{"compound": "SSeZr", "space_group": "C2/m, No. 12", "system": "uniaxial [010] strain of -0.75%", "method": "HSE06@PBE", "calculated smallest direct gap [eV]": 1.224}
{"compound": "Li2NbO6Ta", "space_group": "R3, No. 146", "system": "biaxial ε_∥ = +1%, (0001) plane", "method": "DFT (PBE)", "calculated smallest direct gap [eV]": 3.523}
{"compound": "InPS4", "space_group": "I-4, No. 82", "system": "+3% axial strain along [100] at fixed cross-section", "method": "GLLB-SC", "calculated smallest direct gap [eV]": 4.076, "measured": "unstrained InPS4 (I-4): band gap 3.44 eV"}
{"compound": "MgZnO2", "space_group": "P3m1", "system": "at 8 GPa", "method": "GW (G0W0@PBE)", "calculated smallest direct gap [eV]": 3.683, "measured": "MgZnO2 (alloy, P63mc): band gap 4.5 eV (film)"}
{"compound": "HgI4Na2", "space_group": "I-4, No. 82", "system": "biaxial ε_∥ = -2%, (001) plane", "method": "DFT (PBEsol)", "calculated smallest direct gap [eV]": 2.204}
{"compound": "HgSeTe2Zn2", "space_group": "I-4m2, No. 119", "system": "at the lattice parameters of Cd2HgSeTe2", "method": "HSE06 hybrid DFT", "calculated smallest direct gap [eV]": 0.678}
{"compound": "BaBi2Mg2", "space_group": "P-3m1, No. 164", "method": "HSE06@PBE", "calculated smallest direct gap [eV]": 1.170}
{"compound": "cubic boron nitride", "method": "HSE06@PBE", "calculated smallest direct gap [eV]": 10.58, "measured": "BN (hexagonal layered, P63/mmc): smallest direct gap 6.36 eV (film, 300 K, photocurrent excitation spectroscopy)"}
{"compound": "Cd6S3SeTe2", "space_group": "P3m1, No. 156", "method": "mBJ", "calculated smallest direct gap [eV]": 1.066}
{"compound": "silver aluminium sulfide (AgAlS2)", "space_group": "P3m1, No. 156", "system": "uniaxial [1-100] strain of +1%", "method": "PBE0@PBE", "calculated smallest direct gap [eV]": 3.725, "measured": "unstrained AgAlS2 (chalcopyrite, I-42d): band gap 3.13 eV"}
{"compound": "alpha-sodium disulfide", "space_group": "P-62m, No. 189", "method": "TPSS", "calculated smallest direct gap [eV]": 1.891}
{"compound": "AsIn8P7", "space_group": "R3, No. 146", "system": "uniaxial [0001] strain of -1.2%", "method": "PBE0@PBE", "remark": "doubtful: the step to a band edge, which was taken from another method's bands, may not hold here", "calculated smallest direct gap [eV]": 0.432}
{"compound": "CaO5Ti2", "space_group": "Cmcm, No. 63", "method": "DFT-LDA", "calculated smallest direct gap [eV]": 2.772}
{"compound": "germanium carbide (GeC)", "space_group": "R-3m, No. 166", "system": "pressure: 6 GPa", "method": "PBE+D3(BJ)", "calculated smallest direct gap [eV]": 0.378}
{"compound": "gallium(II) sulfide (GaS)", "system": "free-standing 2D crystal, at the lattice parameters of GaSe", "method": "HSE06@PBE", "calculated smallest direct gap [eV]": 2.201}
{"compound": "GeMg2N4Sn", "space_group": "Pc, No. 7", "system": "biaxial ε_∥ = +2%, (001) plane", "method": "HSE06@PBE", "calculated smallest direct gap [eV]": 2.862}